First-principles data

monoclinic Ta2Pb3O8 (C2) was studied in PBE+U (remark: doubtful: it relaxed to a cell whose proportions differ from the given one's by over 8%), where its calculated minimum direct energy gap equals 3.333 eV. As measured, unstrained CoMo2S4 (C2/m) has a volume of 15.82 Å³/atom (diffraction). monoclinic CoMo2S4 (C2/m) ((010)-plane biaxial strain: -0.75%) was studied in MACE-MPA-0 (machine-learned potential), where its mean atomic volume equals 15 Å³ per atom. tetragonal Te2MoO9 (P4/mmm) (under an applied pressure of 7.5 GPa) was studied in DFT-PBE, where its length of lattice vector a equals 3.775 angstrom, its cell length c equals 11.32 angstrom, its density equals 5.096 g/cm^3, its average nearest-neighbor distance ⟨d_NN⟩ equals 1.884 angstrom, its shortest Te–neighbor distance in the first coordination shell equals 1.887 angstrom and its largest Te–ligand distance in the first coordination shell equals 1.900 angstrom. Experiment gives TiBaO3 (tetragonal, P4mm) a smallest direct gap of 3.05 eV (single crystal, 298 K, from k^2 extrapolation, optical absorption edge). Within DFT-HSE06, orthorhombic perovskite TiBaO3 is found to have a calculated minimum direct energy gap of 3.908 eV. rhombohedral ordered CdSe0.5Te0.5 (R3m) was studied in HSEsol, where its calculated band-gap energy equals 0.9 eV. rhombohedral Bi2O2Te (R3m) (under an applied pressure of 4 GPa) was studied in rev-vdW-DF2, where its mean atomic volume equals 20 Å³ per atom. monoclinic ordered Ge0.25Si0.75 (Pm) was studied in GFN1-xTB (tight binding), where its calculated band-gap energy equals 0.3 eV. orthorhombic ordered Cd0.5Hg0.5Se0.5Te0.5 (Pmm2) ((001)-plane biaxial strain: -1%) was studied in revPBE+D3(BJ), where its mean atomic volume equals 32 Å³ per atom. Cd3ZnS4 (P-43m) (at 1.5 GPa) was studied in Stillinger-Weber (force field), where its mean atomic volume equals 23 Å³ per atom. Within PBE+D3(BJ), monoclinic ordered Hf0.5Ti0.5Cl4 (P2) (ε_[001] = +3%, uniaxial) (remark: without LO-TO splitting) is found to have a highest-frequency Γ mode without LO–TO splitting of 440 cm⁻¹. Within DFT-PBEsol, alpha-In2CdSe4 (-3.6% [100] uniaxial strain, lateral dimensions fixed) is found to have an average nearest-neighbor distance ⟨d_NN⟩ of 2.596 angstrom, a shortest Cd–neighbor distance in the first coordination shell of 2.622 angstrom and a largest Cd–ligand distance in the first coordination shell of 2.622 angstrom. Within PET-OMAD-S (machine-learned potential), monoclinic PbSi2N4 (P21/m) is found to have a formation energy per atom of -0.4 eV/atom. Within HSE06@PBE, tetragonal CdLi2SiSe4 (I-4) is found to have a calculated minimum direct energy gap of 3.410 eV. orthorhombic Bi2Ca4PN (Amm2) was studied in DFT-PBEsol, where its mean atomic volume equals 26 Å³ per atom. Measurements on unstrained MnCO3 (R-3c) find a volume of 10.29 Å³/atom (295 K, diffraction). Within DFT-r2SCAN, calcite-type MnCO3 ((10-10)-plane biaxial strain: -1%) is found to have a mean atomic volume of 10 Å³ per atom. rhombohedral VLi8O6 (R-3) was studied in DFT-PBE, where its mean atomic volume equals 8 Å³ per atom.